Simulation summary

[r2SCAN+rVV10] Zr2Ni3 [No. 64]: energy of formation = -0.37 eV per atom
[DFT-PBEsol] D022 NbPd3 [I4/mmm], +1.5% biaxial strain in the (110) plane: volume = 15.2 Å³ per atom [experiment: unstrained NbPd3 (I4/mmm): volume 14.90 Å³/atom (diffraction)]
[hybrid DFT (HSE06)] Ba2FePtO6 [No. 225], under biaxial strain of +1.6% in the (110) plane, other dimensions fixed: computed band gap = 0.00 eV
[MS-B86bl] SmMnGe [No. 129]: density of states within about 0.2 eV of the Fermi level = 2.173 states/eV per atom, spin polarisation near the Fermi level = 51.48 %, largest spin moment on one atom = 5.511 μB
[DFT-PBEsol] Sr6IrO [P-31m], +0.8% uniaxial strain along [0001]: density of states within about 0.2 eV of the Fermi level = 0.660 states/eV per atom, energy relative to the unstrained cell = 0.455 meV/atom, uniaxial stress, positive in tension = 0.460 GPa
[DFT-PBEsol] SnGeS3, 2D form, strained +3% along both in-plane axes: energy relative to the unstrained cell = 5.784 meV/atom, mean in-plane stress, positive in tension = 0.939 N/m
[SCAN+rVV10] LaSb [No. 123] (remark: doubtful): density of states within about 0.2 eV of the Fermi level = 0.399 states/eV per atom, mean Fermi velocity = 3.874 10⁵ m/s
[evGW@r2SCAN] C14H8Se2 [P21/c], at 6 GPa: computed smallest direct gap = 3.925 eV